With DD-r2SCANH, we obtain for brownmillerite Ca₂Al₂O₅ a calculated largest eigenvalue gap in the neighborhood of the Fermi level of 6.950 eV and a calculated HOMO-LUMO gap of 6.950 eV.
Experimentally, SnS2 (P63mc) has a band gap of 2.22 eV (4-layer polytype, optical absorption). Calculations on 4H-SnS₂ with DD-r2SCANH yield a calculated largest eigenvalue gap in the neighborhood of the Fermi level of 2.475 eV and a calculated HOMO-LUMO gap of 2.475 eV.
With HSE06 hybrid DFT, we obtain for the Nᵢ⁰ defect in B₃N₂As (No. 119) (30-atom supercell) a calculated largest eigenvalue gap in the neighborhood of the Fermi level of 1.183 eV and a calculated HOMO-LUMO gap of 0.000 eV.
Calculations on the P_O defect in double perovskite Sr₂AlNbO₆ (1-in-24 replacement) with DD-RSH-CAM (remark: doubtful: the run may have ended in a false, metastable or unconverged electronic or spin state) yield a calculated largest eigenvalue gap in the neighborhood of the Fermi level of 2.596 eV, a calculated HOMO-LUMO gap of 0.000 eV and a highest spin magnetic moment among all atomic sites of 0.397 μ_B.
With HSE06 hybrid DFT, we obtain for the Ga_Si defect (site 3 of 5) in Ge₂Si₅ (No. 12) (1-in-30 replacement) a calculated largest eigenvalue gap in the neighborhood of the Fermi level of 0.940 eV and a calculated HOMO-LUMO gap of 0.000 eV.
Calculations on In4Al3P5Sb2 (Cm) with HSE06 hybrid DFT yield a calculated largest eigenvalue gap in the neighborhood of the Fermi level of 1.208 eV and a calculated HOMO-LUMO gap of 1.208 eV.
Experimentally, undoped BaTiO3 (P4mm) has a band gap of 3.05 eV (ceramic, 298 K). With DD-r2SCANH, we obtain for the Y_Ba defect in BaTiO₃ (No. 11) (1-in-6 replacement) a calculated largest eigenvalue gap in the neighborhood of the Fermi level of 3.647 eV, a calculated HOMO-LUMO gap of 3.091 eV, a total magnetization of the cell of 1 μ_B and a highest spin magnetic moment among all atomic sites of 0.649 μ_B.
With r2SCAN meta-GGA, we obtain for the Gd_La defect in LaO₂ (No. 71) (1-in-10 replacement) a calculated largest eigenvalue gap in the neighborhood of the Fermi level of 3.432 eV and a calculated HOMO-LUMO gap of 3.432 eV.
Calculations on PtBr2I2 (C2/m) with HSE06+D3(BJ) yield a calculated largest eigenvalue gap in the neighborhood of the Fermi level of 0.915 eV and a calculated HOMO-LUMO gap of 0.915 eV.
With B3LYP, we obtain for Al substituting for Ga (site 2 of 7) in InGa7N8 (Pm) (1 in 14) a calculated largest eigenvalue gap in the neighborhood of the Fermi level of 3.096 eV and a calculated HOMO-LUMO gap of 3.096 eV.
Calculations on the Cuᵢ⁰ defect in Y₄Sc₃InN₈ (No. 160) (48-atom supercell) with TM yield a calculated largest eigenvalue gap in the neighborhood of the Fermi level of 0.369 eV and a calculated HOMO-LUMO gap of 0.000 eV.
Measurements on undoped Ag3PS4 (Pmn21) find a band gap of 2.43 eV (powder, diffuse reflectance). Calculations on the Sn_Ag defect (site 1 of 2) in Ag₃PS₄ (No. 31) (1-in-12 replacement) with DFT (PBEsol) yield a calculated largest eigenvalue gap in the neighborhood of the Fermi level of 0.580 eV and a calculated HOMO-LUMO gap of 0.000 eV.
With r2SCAN meta-GGA, we obtain for the V_Si⁰ defect (site 2 of 3) in Sn₂Si₅CGe₆ (No. 1) (42-atom supercell) a calculated largest eigenvalue gap in the neighborhood of the Fermi level of 0.259 eV and a calculated HOMO-LUMO gap of 0.000 eV.
With HSE06 hybrid DFT, we obtain for a freestanding sheet of Hf₃Ti₂S₄Se₆ a calculated largest eigenvalue gap in the neighborhood of the Fermi level of 0.895 eV and a calculated HOMO-LUMO gap of 0.895 eV.
Calculations on a freestanding sheet of ZrTiS₄ with HSE12s yield a calculated largest eigenvalue gap in the neighborhood of the Fermi level of 1.361 eV and a calculated HOMO-LUMO gap of 1.361 eV.
Calculations on the V_S⁰ defect in Ga₂SSe₂ (No. 9) (30-atom supercell) with B3LYP yield a calculated largest eigenvalue gap in the neighborhood of the Fermi level of 2.774 eV and a calculated HOMO-LUMO gap of 2.774 eV.
Measurements on undoped CrSbSe3 (Pnma) find a band gap of 0.7 eV (polycrystal, resistivity against temperature). Calculations on Ti substituting for Cr in CrSbSe3 (Pnma) (1 in 8) with r2SCAN+rVV10 yield a calculated largest eigenvalue gap in the neighborhood of the Fermi level of 0.562 eV and a calculated HOMO-LUMO gap of 0.160 eV.
Calculations on the Pb_Ca defect in CaC₂N₂S₂ (No. 2) (1-in-6 replacement) with HSE06 hybrid DFT yield a calculated largest eigenvalue gap in the neighborhood of the Fermi level of 4.112 eV and a calculated HOMO-LUMO gap of 4.112 eV.
With HSE06 hybrid DFT, we obtain for W substituting for Mo in ZrMo2O8 (C2/m) (1 in 8) (remark: doubtful: the cells may differ in a second way, such as a distortion that only some of them made, so their differences needn't come from the stated change) a calculated largest eigenvalue gap in the neighborhood of the Fermi level of 4.530 eV and a calculated HOMO-LUMO gap of 4.530 eV.
Calculations on Hf substituting for Ti (site 1 of 3) in Ti5Pt5Ge2Si3 (Imm2) (10% Hf) with HSE06 hybrid DFT yield a calculated largest eigenvalue gap in the neighborhood of the Fermi level of 1.700 eV and a calculated HOMO-LUMO gap of 1.700 eV.
Calculations on Se substituting for Te in WMo2S5Te (P3m1) (1 in 7) with HSE06 hybrid DFT yield a calculated largest eigenvalue gap in the neighborhood of the Fermi level of 0.413 eV and a calculated HOMO-LUMO gap of 0.413 eV.
With HSE06 hybrid DFT, we obtain for Ba₃In₂P₄ (No. 15) a calculated largest eigenvalue gap in the neighborhood of the Fermi level of 1.839 eV and a calculated HOMO-LUMO gap of 1.839 eV.
Calculations on ZrSiC₂ (No. 156) with DD-r2SCANH yield a calculated largest eigenvalue gap in the neighborhood of the Fermi level of 1.498 eV and a calculated HOMO-LUMO gap of 1.498 eV.
Calculations on Ca₂TiO₄ (No. 70) with DFT (PBEsol) yield a calculated largest eigenvalue gap in the neighborhood of the Fermi level of 3.636 eV and a calculated HOMO-LUMO gap of 3.636 eV.
With HSE06 hybrid DFT, we obtain for Pb₇SnS₄Se₄ (No. 10) a calculated largest eigenvalue gap in the neighborhood of the Fermi level of 0.373 eV and a calculated HOMO-LUMO gap of 0.373 eV.
Measurements on GaAs0.6Sb0.4 (alloy, F-43m) find a band gap of 0.95 eV (298 K, E0 transition; flash-evaporated films and bulk samples, optical measurement). Calculations on Ga5As3Sb2 (I-4m2) with HSE06 hybrid DFT yield a calculated largest eigenvalue gap in the neighborhood of the Fermi level of 0.720 eV and a calculated HOMO-LUMO gap of 0.720 eV.
Experimentally, undoped MgSiAs2 (I-42d) has a band gap of 1.83 eV. Calculations on Au substituting for Mg in chalcopyrite MgSiAs2 (I-42d) (1 in 16) with sX-LDA yield a calculated largest eigenvalue gap in the neighborhood of the Fermi level of 0.971 eV, a total magnetization of the cell of 1 μ_B and a highest spin magnetic moment among all atomic sites of 0.122 μ_B.
Calculations on the V_Zn⁰ defect (site 3 of 5) in CdZn₅S₄Se₂ (No. 6) (24-atom supercell) with HSE06 hybrid DFT (remark: doubtful: the run may have ended in a false, metastable or unconverged electronic or spin state) yield a calculated largest eigenvalue gap in the neighborhood of the Fermi level of 2.676 eV and a calculated HOMO-LUMO gap of 0.000 eV.
With HISS, we obtain for Ga₃Al₃P₅As (No. 3) a calculated largest eigenvalue gap in the neighborhood of the Fermi level of 2.450 eV and a calculated HOMO-LUMO gap of 2.450 eV.
Calculations on Pb substituting for Si in K2NiF4-type Ca2SiO4 (I4/mmm) (1 in 5) with GW (G0W0@r2SCAN) yield a calculated largest eigenvalue gap in the neighborhood of the Fermi level of 5.306 eV and a calculated HOMO-LUMO gap of 5.306 eV.
With PBEsol+U, we obtain for the Se_Zn defect in ilmenite-type ZnGeO₃ (No. 148) (1-in-8 replacement) a calculated largest eigenvalue gap in the neighborhood of the Fermi level of 1.618 eV and a calculated HOMO-LUMO gap of 0.764 eV.
With HSE06 hybrid DFT, we obtain for half-Heusler ZrIrAs a calculated largest eigenvalue gap in the neighborhood of the Fermi level of 1.077 eV and a calculated HOMO-LUMO gap of 1.077 eV.